DFT results

* tetragonal CsK3H4 (I4/mmm), +2.4% biaxial strain parallel to (001): DFT (LDA) atomic volume 23.8 A^3/atom
* w-boron nitride, +2.4% axial strain in the [11-20] direction: DFT-PBEsol atomic volume 6.0 A^3/atom; vs experiment: unstrained BN (F-43m): volume 5.91 Å³/atom (diffraction)
* Cs2Na2HgAs2 (R-3m): DFT (r2SCAN) atomic volume 38.4 A^3/atom
* monoclinic Y4GaSi3 (Cm): DFT (LDA) atomic volume 21.0 A^3/atom
* Sc2InGaN4 (Amm2), -2.4% uniaxial strain along [100]: DFT (r2SCAN) atomic volume 13.9 A^3/atom
* trigonal Lu2SSeH2 (P-3m1): DFT (r2SCAN) atomic volume 14.8 A^3/atom
* GaB2N2P (I-4m2), at 9 GPa: DFT (r2SCAN) atomic volume 9.3 A^3/atom
* Mg3ZnO4 (Imm2), at 8 GPa: PET-OMat-S (machine-learned potential) atomic volume 10.9 A^3/atom